Calculated properties

We ran MACE-MPA-0 (machine-learned potential) on Zn2ScGa3O8 (R-3m) and found that its volume is 11.2 Å³ per atom.
When Ba1 N2 Sr1 Zn1 (I4mm) is calculated with PBEsol, the volume is 20.3 Å³ per atom.
We ran r2SCAN on ordered SnSe₀.₅S₁.₅ (R-3m) (-1.2% (0001) biaxial strain) (remark: doubtful) and found that its ε∞ (isotropic average) is 6.899 and its directionally averaged long-wavelength refractive index is 2.627.
When N3 Ta2 W1 (Cm) is calculated with HSE06, the volume is 10.4 Å³ per atom.
We ran PET-MAD-S 1.6 (machine-learned potential) on ordered PbSe₀.₅Te₀.₅ (Pmm2) (+2.4% strain applied along the [010] axis) (remark: without LO-TO splitting) and found that its top zone-centre optical mode is 89 cm-1.
We ran PBEsol on TaAu4 (C2/m) and found that its ΔHf is -0.03 eV atom⁻¹.
We ran PBEsol on Au1 I2 Li4 N1 (Immm) (remark: doubtful) and found that its electron band mass is 0.26 m0.
When zircon-type LuVO4 (I41/amd) (+1.2% uniaxial strain along [001]) is calculated with PET-MAD-S 1.6 (machine-learned potential), the volume is 12.8 Å³ per atom. Experimentally, unstrained LuVO4 (I41/amd) has a volume of 12.80 Å³/atom (298 K, diffraction).
When Be1 Cd2 Mg1 Te4 (P-42m) (+1.6% (001) biaxial strain) is calculated with HSE06, the calculated bandgap is 2.32 eV.
We ran HSE06 on GaB4N3P2 (Cm) and found that its ΔHf is -0.38 eV atom⁻¹.
When Cs2 Na1 Se4 Ta1 (I-42m) is calculated with vdW-DF3-opt1, the bulk modulus is 18 GPa.
We ran PBEsol on Li7O2I3 (I4/mmm) and found that its shear modulus (VRH average) is 19.92 GPa, its Hill Young's modulus EH is 47.86 GPa, its elastic stiffness constant C11 is 64.75 GPa, its elastic stiffness constant C12 is 22.70 GPa and its elastic stiffness constant C13 is 16.30 GPa.
We ran PBEsol on B2 N2 Ni1 Y2 Zn1 (P-4m2) and found that its density of states N(E) averaged over approximately EF ± 0.2 eV is 0.340 states/eV per atom, its shear modulus (VRH average) is 105.3 GPa, its Hill Young's modulus EH is 263.5 GPa, its elastic stiffness constant C11 is 273.1 GPa, its elastic stiffness constant C12 is 145.0 GPa and its elastic stiffness constant C13 is 92.47 GPa.
When O3 Ti5 Zr1 (P31m) is calculated with SevenNet-0 (machine-learned potential), the bulk modulus is 187 GPa.
When C1 N2 Nb4 Si1 (Pmm2) is calculated with PBEsol, the volume is 12.3 Å³ per atom.
We ran HSEsol on Zr2NbN (P63/mmc) and found that its calculated bandgap is 0.00 eV.
When Ga1 Nb1 Pt1 (F-43m) is calculated with r2SCAN-L (remark: doubtful), the hole eff. mass (directional harmonic avg.) is 0.209 m0.
We ran optB88-vdW on Ge1 Pb1 Y1 (Pm) (remark: doubtful) and found that its density of states N(E) averaged over approximately EF ± 0.4 eV is 0.460 states/eV per atom.
We ran r2SCAN+rVV10 on Bi4SeTe5 (R-3m) and found that its ρ is 7.598 g/cm3, its mean nearest-neighbor separation is 3.077 Å, its a-axis length is 4.347 Å, its unit-cell parameter c is 62.21 Å and its average nearest-neighbor distance at the 6-coordinate Bi site is 3.113 Å.
When In2 Mg1 O6 Zn2 (R3m) (-1% (11-20) biaxial strain) is calculated with r2SCAN, the static εr is 12.0.
When Se2 Ta1 Te2 W1 (P3m1) (+1% (0001) biaxial strain) is calculated with rVV10, the density of states N(E) averaged over approximately EF ± 0.2 eV is 0.534 states/eV per atom, the strain energy per atom is 2.355 meV per atom and the avg. in-plane stress (+ = tension) is 1.523 GPa.
We ran mBEEF on Sc1 Ti1 W4 (F-43m) and found that its density of states N(E) averaged over approximately EF ± 0.2 eV is 0.690 states/eV per atom.
We ran HSE06 on spinel Mg₂GeO₄ and found that its calculated bandgap is 5.28 eV. Measurements on Mg2GeO4 (spinel, Fd-3m) find an optical gap of 5.1 eV (film, spectroscopic ellipsometry).
We ran PBEsol on Cr1 Fe2 Pd2 (I4/mmm) (remark: doubtful) and found that its elastic stiffness constant C13 is 169.9 GPa, its elastic stiffness constant C33 is 253.6 GPa, its elastic stiffness constant C44 is 110.9 GPa, its largest local spin magnetic moment μ_spin is 2.162 μ_B, its Hill-averaged Poisson ratio is 0.321 and its longitudinal sound speed in the polycrystalline material is 5.418 km s⁻¹.